crystal	symmetry	system	lab value	functional	calculated band gap [eV]
AgCuNi$_{7}$Sn$_{3}$	#44	-	-	DFT-HSE06	0.00
MoFeIrPb	R3m	-	-	r2SCAN-L	0.00
Al$_{3}$Co$_{2}$Fe$_{7}$	#12	-	-	DFT-HSE06	0.00
BaPdSn2	Cmcm	-	-	HSEsol	0.00
V2Pt3	Immm	-	-	AM05	0.00
GeNiSiZr$_{2}$	#12	+2.4% biaxial strain in the (001) plane, other dimensions held	-	HISS	0.00
Cu$_{2}$LaMg	#225	-	-	DFT-HSE06	0.00
Au$_{6}$ScZn	#12	C2/m order	-	HSE12s	0.00
Ag$_{3}$Ba$_{2}$Se$_{2}$Te$_{2}$	#139	-	-	DFT-HSE06	0.00
Cd$_{3}$SSe$_{3}$Zn	#156	+1.5% uniaxial strain along [1-100]	-	DFT-HSE06	1.53
Rb3NbO4	I-42m	-	-	DFT-HSE06	4.69
As$_{2}$K$_{2}$Sn	#72	+1.6% uniaxial strain along [010], other dimensions held	-	SCAN	1.18
MgC$_{2}$ (magnesium acetylide)	#136	-	-	DFT-HSE06	3.79
F (fluorine)	#64	at 2 GPa	-	HSE06+D3	6.38
As$_{3}$Ga$_{6}$P$_{2}$Sb	#8	+1% uniaxial strain along [001]	-	DFT-r2SCAN	0.37
Mo$_{3}$Ta$_{4}$W	#69	-	-	DFT-r2SCAN	0.00
Cd$_{2}$Se$_{3}$Zn	#156	on the lattice of Cd2ZnS3	unstrained Cd2Se3Zn (alloy, P63mc): band gap 1.99 eV (295 K, photoluminescence)	revPBE0	2.71
Co$_{4}$IrNi$_{3}$	#156	-	-	DFT-r2SCAN	0.00
Cs3SO4F	I4/mcm	-	-	DFT-HSE06	6.83
Al$_{2}$C$_{2}$Mo	#187	-	-	DFT-HSE06	0.00
CI$_{2}$Sc$_{2}$	#164	-0.5% biaxial strain in the (0001) plane	-	HSE06+D3	0.64
InNiPd$_{4}$	#65	-	-	vdW-DF-cx	0.00
zinc blende cadmium(II) sulfide	-	-	band gap 2.4 eV (sphalerite)	DFT-HSE06	2.10
ScCu2TaO6	R3	-	-	PBEsol+DMFT	3.20